{"compound": "diindium pentatelluride (In₂Te₅)", "space_group": "C2/m", "system": "sheet, 1 layer thick", "method": "DFT-LDA", "ionisation energy [eV]": 5.17}
{"compound": "SrLaPSe", "space_group": "R3m", "method": "HSE06 hybrid DFT", "theoretical maximum gap around the Fermi energy [eV]": 1.620, "theoretical energy separation between the highest filled and lowest empty states [eV]": 1.620}
{"compound": "TaIr₂Cu", "space_group": "I4/mmm", "method": "DFT (PBEsol)", "elastic tensor component C13 [GPa]": 260.3, "elastic tensor component C33 [GPa]": 388.0, "elastic tensor component C44 [GPa]": 156.2, "Poisson's ratio (Voigt–Reuss–Hill average)": 0.324, "longitudinal wave speed cL in a polycrystal [km/s]": 4.936, "shear sound speed (polycrystalline) [km/s]": 2.519}
{"compound": "Y₂PTe", "space_group": "P6₃/mmc", "system": "(112̄0) surface, thickness t = 8.1 Å", "method": "DFT-LDA", "theoretical bandgap energy [eV]": 0.00}
{"compound": "MgZn₆Ga₂", "space_group": "Immm", "system": "Mgᵢ× center, 27-atom cell, μi = μi(pure element)", "method": "r2SCAN meta-GGA", "remark": "doubtful: a label or description may not fit the structure that was computed", "formation energy [eV]": -0.30}
{"compound": "indium(I) selenide (In₂Se)", "space_group": "P6₃/mmc", "system": "Va_Se× center, supercell size: 24 atoms", "method": "optB88-vdW", "mean density of states in a window of roughly ±0.4 eV centred on EF [states/eV per atom]": 0.336}
{"compound": "Ru₂Rh₃CoAl₆", "space_group": "I4/mmm", "system": "Ru_Al× center (next to 4 Rh and 4 Ru), supercell size: 24 atoms", "method": "r²SCAN+rVV10", "mean density of states in a window of roughly ±0.4 eV centred on EF [states/eV per atom]": 0.278, "electron spin polarization in an energy window around EF [%]": 1.73, "highest spin moment of any atom [μ_B]": 1.431}
{"compound": "VMn₂Ga", "space_group": "Fm3̄m", "method": "DFT (PBEsol)", "remark": "doubtful", "total magnetic moment per atom [μB per atom]": 0.48, "measured": "saturation moment per atom = 0.45 μB (polycrystal, 5 K, SQUID VSM magnetisation)"}
{"compound": "kesterite-type Cu₂ZnGeTe₄", "method": "r2SCAN meta-GGA", "a-axis length [Å]": 6.029, "lattice parameter c [Å]": 11.97}
{"compound": "Cu2I3", "space_group": "Cc", "system": "(010) surface, 12.3 Å film", "method": "r2SCAN meta-GGA", "vacuum work function [eV]": 5.90}
{"compound": "Cr₂NiB₂", "space_group": "Immm", "system": "(100) surface, thickness t = 10.6 Å", "method": "DFT-LDA", "mean density of states in a window of roughly ±0.2 eV centred on EF [states/eV per atom]": 0.756}
{"compound": "La2CoSi", "space_group": "R3m", "method": "HISS", "mean density of states in a window of roughly ±0.2 eV centred on EF [states/eV per atom]": 0.719, "⟨vF⟩ [10⁵ m/s]": 3.270}
{"compound": "Mn₅Ge₃", "space_group": "Im3̄m", "method": "DFT (PBEsol)", "total magnetic moment per atom [μB per atom]": 0.62, "measured": "Mn5Ge3 (hexagonal Mn5Si3 (D8_8) type, P63/mcm): saturation moment per atom = 1.56 μB (earlier measurement)"}
{"compound": "BeZn₂CdSeTe₃", "space_group": "Cm", "method": "DFT (PBEsol)", "longitudinal wave speed cL in a polycrystal [km/s]": 3.809, "shear sound speed (polycrystalline) [km/s]": 2.013, "θD^el [K]": 225.2}
{"compound": "L10 PtMn", "method": "AM05", "highest spin moment of any atom [μ_B]": 3.409, "measured": "ordered moment = 4.3 μB (powder, for Mn, 295 K, neutron diffraction)"}
{"compound": "ZrCuGa", "space_group": "F4̄3m", "system": "(110) surface, thickness t = 12.5 Å", "method": "PET-OMAD-S (machine-learned potential)", "γ_surf [J m⁻²]": 1.91}